When Sc5As2Te2 in Cmce is calculated with r2SCAN, the V/N is 21.9 Å^3/atom.
We ran r2SCAN+rVV10 on Y$_5$BiSe$_5$ in C2/m, #12 and found that its V/N is 27.1 Å^3/atom.
We ran r2SCAN on Hf$_2$RhZn in P4/mmm, #123 and found that its V/N is 17.5 Å^3/atom.
We ran r2SCAN+rVV10 on SrPbHgCl6 in P-31c and found that its V/N is 29.6 Å^3/atom.
We ran r2SCAN+rVV10 on KPuTeS in R3m, #160 and found that its V/N is 31.3 Å^3/atom.
We ran r2SCAN+U+rVV10 on Tl$_3$V$_2$Cl$_9$ in Cm, #8 and found that its V/N is 25.3 Å^3/atom.
We ran r2SCAN on Pu in P63/mmc and found that its V/N is 25.4 Å^3/atom. In the lab, Pu (P21/m) shows a volume of 20.03 Å³/atom (diffraction).
When Ba$_2$La$_3$NpN$_6$ in C2/m, #12 is calculated with r2SCAN, the V/N is 19.1 Å^3/atom.